According to r²SCAN+rVV10, ThBeC [Cmcm, No. 63] has an atomic volume of 17 Å³/atom.
According to r²SCAN+rVV10, RbLiBe<sub>2</sub>F<sub>6</sub> [P1, No. 1] has a formation energy of -3.4 eV atom⁻¹.
According to r²SCAN+rVV10, Ca4In2N [I41/amd] has a current spin polarisation (positive for majority spin) of 0.0 %, a root-mean-square Fermi speed ⟨v_F²⟩^(1/2) of 4.59 10⁵ m/s, a minimum plasma frequency over all directions of 1.50 eV, a ρλ of 36.9 10⁻¹⁶ Ω m², a ρλ along the best axis of 27.5 10⁻¹⁶ Ω m² and a ρλ along the worst axis of 118.0 10⁻¹⁶ Ω m².
When Pb(SCN)2 (C2/c) is measured, the volume is 18.62 Å³/atom (diffraction). According to r2SCAN meta-GGA, Pb(SCN)2 [Pm] has an atomic volume of 22 Å³/atom.
At the r2SCAN meta-GGA level, K<sub>3</sub>TlF<sub>6</sub> [Pn-3, No. 201] shows a theoretical density of 3.84 g/cm^3, an E<sub>compound</sub> − E<sub>competing</sub> phases of 23 meV atom⁻¹ and a crystal binding energy relative to isolated atoms of 3.63 eV atom⁻¹.
At the r2SCAN meta-GGA level, Rh<sub>2</sub>MnIn [Fm-3m, No. 225] shows a formation energy of -0.5 eV atom⁻¹.
At the r²SCAN+rVV10 level, ZnSb2 [P43212] shows a theoretical density of 6.37 g/cm^3, an E<sub>compound</sub> − E<sub>competing</sub> phases of 73 meV atom⁻¹ and a crystal binding energy relative to isolated atoms of 2.41 eV atom⁻¹.
According to r2SCAN meta-GGA, RuOsAl<sub>2</sub> [Fm-3m, No. 225] has a transparency bandwidth above the lowest plasmon energy of 0.00 eV, a width of the spectral range with hyperbolic behavior of 0.00 eV, a chroma C* of 44, a L* of 70, a red–green coordinate a* of 41 and a b* (yellowness/blueness) of 17.
According to anisotropic Eliashberg theory in PBEsol, La<sub>2</sub>RhPtP<sub>2</sub> [P-6m2, No. 187] has a superconducting critical temperature T<sub>c</sub> (anisotropic Migdal–Eliashberg) of 0.8 K.
According to r2SCAN meta-GGA, KCu<sub>2</sub>Se<sub>2</sub> [I4/mmm, No. 139] has a lowest principal plasma energy of 1.48 eV, a flat-surface absorptance averaged over the solar spectrum of 68 % and an ω<sub>p</sub>,mid/ω<sub>p</sub>,max (principal values) of 1.
According to r2SCAN meta-GGA, Sc2MoC2N [P-3m1] has an atomic volume of 11 Å³/atom.
According to r²SCAN+rVV10, Cs2WS4 [P3m1] has a theoretical density of 3.72 g/cm^3, an E<sub>compound</sub> − E<sub>competing</sub> phases of 107 meV atom⁻¹ and a crystal binding energy relative to isolated atoms of 4.29 eV atom⁻¹.
According to r2SCAN meta-GGA, Y<sub>4</sub>PdGa<sub>12</sub> [Im-3m, No. 229] has a net spin moment of 0.0 μB/atom.
According to r2SCAN meta-GGA, KCdScTe3 [Cmmm] has a theoretical minimum vertical gap between the valence and conduction bands of 1.35 eV.
According to HSE06 hybrid DFT, Na<sub>4</sub>SnW<sub>3</sub>O<sub>12</sub> [Cc, No. 9] has a theoretical E<sub>g</sub> of 4.4 eV.
At the BEEF-vdW against the same mixture level, LiNiF<sub>3</sub> [Imm2, No. 44] (compare: mixture) shows a BEEF-vdW decomposition energy ΔE<sub>d</sub> (compound minus competing-phase mixture) of 31 meV atom⁻¹.
When CuF2 (P21/c) is measured, the density is 4.85 g/cm³ and the cohesive energy is 3.55 eV per atom (heats of formation). At the r²SCAN+rVV10 level, monoclinic CuF<sub>2</sub> [P2<sub>1</sub>/c, No. 14] shows a theoretical density of 4.98 g/cm^3, an E<sub>compound</sub> − E<sub>competing</sub> phases of -193 meV atom⁻¹ and a crystal binding energy relative to isolated atoms of 3.82 eV atom⁻¹.
According to r2SCAN meta-GGA, Ti4C3N [Cmmm] has an atomic volume of 10 Å³/atom.
At the r2SCAN meta-GGA level, ScRh4Be6 [P-6m2] shows a net spin moment of 0.0 μB/atom.
According to r²SCAN+rVV10, NaBP<sub>2</sub>O<sub>7</sub> [Aem2, No. 39] has a theoretical density of 2.26 g/cm^3, an E<sub>compound</sub> − E<sub>competing</sub> phases of 50 meV atom⁻¹ and a crystal binding energy relative to isolated atoms of 5.57 eV atom⁻¹.
At the r2SCAN meta-GGA level, CsPoF<sub>5</sub> [P4mm, No. 99] shows an atomic volume of 24 Å³/atom.
According to r2SCAN meta-GGA, LaCdInGa<sub>2</sub> [I-4m2, No. 119] has a formation energy of -0.5 eV atom⁻¹.
At the r²SCAN, with a core hole level, TlTe [I4/mcm, No. 140] (element: Te) shows a mean Te 3d5/2 BE (with core hole) of 571.92 eV and a span of 3d5/2 XPS binding energies over all tellurium sites of 1.05 eV.
According to r²SCAN+U, MnF<sub>4</sub> [P4<sub>3</sub>32, No. 212] has a maximum local moment m<sub>max</sub> of 2.36 μ_B, a saturation magnetic polarisation J<sub>s</sub> of 0.43 T and a ferromagnetic stabilization energy relative to the lowest competing magnetic order of 1 meV per magnetic atom.